Computed values

1. AlBN₂ [#187], pressurized to 2 GPa: MACE-MPA-0+D3(BJ) (machine-learned potential) average volume per atom 11.0 A^3/atom
2. Mg₂CdZnS₄ [#99]: HSE06@PBE calculated energy gap 1.57 eV
3. KCo₂Hg₉ [#191], +2% uniaxial deformation along [1-100]: GGA-PBEsol N(E) within ~0.4 eV of E_F 0.720 states/eV per atom, spin polarisation near the Fermi level -56.34 %, max. atomic spin moment m_s 1.366 Bohr magnetons
4. Cs₂TlMnCl₆ [#225]: revPBE N(E) within ~0.2 eV of E_F 0.221 states/eV per atom, spin polarisation near the Fermi level 100 %, max. atomic spin moment m_s 3.681 Bohr magnetons
5. rock-salt NaF [Fm-3m]: GGA-PBE average volume per atom 12.9 A^3/atom [lab value: volume = 12.49 Å³/atom (341 K, diffraction)]
6. WSi [#187]: rSCAN calculated energy gap 0.00 eV
7. ZrNbN₂ [#123]: optB86b-vdW N(E) within ~0.4 eV of E_F 0.430 states/eV per atom
8. CdCl₂ [#166], (0001)-plane biaxial strain: +1%: PBE+D3 energy difference ΔE with respect to the unstrained lattice 0.803 meV atom⁻¹, mean biaxial stress (tension positive) 0.661 GPa